Simulation summary

In5P2AsSb2 in Cm, #8 by r2SCAN meta-GGA (remark: doubtful: the gap is so narrow that the bands may be crossed or inverted) → calculated band gap 0.1 eV
PbC2O4 in P-1, #2, 2D form, layer count 2 by HSE06@PBE → calculated band gap 4.4 eV
ZrTiO4 in I41/a by HSE06 hybrid DFT → calculated band gap 4.8 eV; vs experiment: ZrTiO4 (alloy, Pbcn): band gap 3.65 eV (diffuse reflectance at room temperature)
BaAgO2, film with its surfaces parallel to the (001) planes, ≈9-Å-thick layer, indices in the ordered crystal's lattice basis by r2SCAN meta-GGA → calculated band gap 1.0 eV
Ag2As2S3Se3 in Cm, #8 by DFT (PBE) → calculated band gap 0.0 eV
GeSi2O6 in C2, #5 by DFT (PBE) → calculated band gap 4.4 eV
HfSn3Se8 in P-3m1, #164, 2D form, layer count 2 by optB88-vdW → calculated band gap 0.3 eV
MgCdTe2 in I-42d, #122, (110)-oriented surface, slab thickness = 9.1 Å by HSE06@PBE → calculated band gap 2.7 eV
AuCuSn2 in Pnnm, #58, (010)-oriented surface, slab thickness = 3.6 Å by WC → calculated band gap 0.0 eV
Ga4AlIn3P8 in Pm, #6 by HSE06 hybrid DFT → calculated band gap 2.1 eV
CrMnTe2 in R3m, (11-20) surface, 4.4 Å film by DFT (PBE) → calculated band gap 0.0 eV
In2GaP3 in Imm2, #44 by HSE06@PBE → calculated band gap 1.8 eV
Mg3CdS4 in C2/m, #12 by DFT (PBEsol) (remark: doubtful: it relaxed to a cell whose proportions differ from the given one's by over 8%) → calculated band gap 1.8 eV
zinc-blende AgI by DFT (PBE) → calculated band gap 1.3 eV; vs experiment: band gap 2.91 eV (sphalerite, 4 K, direct)
hexagonal diamond Si in P6_3/mmc, #194, (11-20)-oriented surface, 7.7 Å layer with hydrogen surface passivation by PBE0@PBE → calculated band gap 3.0 eV; vs experiment: bulk Si (4H, P63/mmc): optical gap 1.2 eV (single crystal)
zinc-blende GaSb in F-43m, (110) surface, 11.0 Å film by DFT-LDA → calculated band gap 0.4 eV; vs experiment: bulk GaSb (zinc blende, F-43m): band gap 0.81 eV (0 K, low-temperature photoluminescence)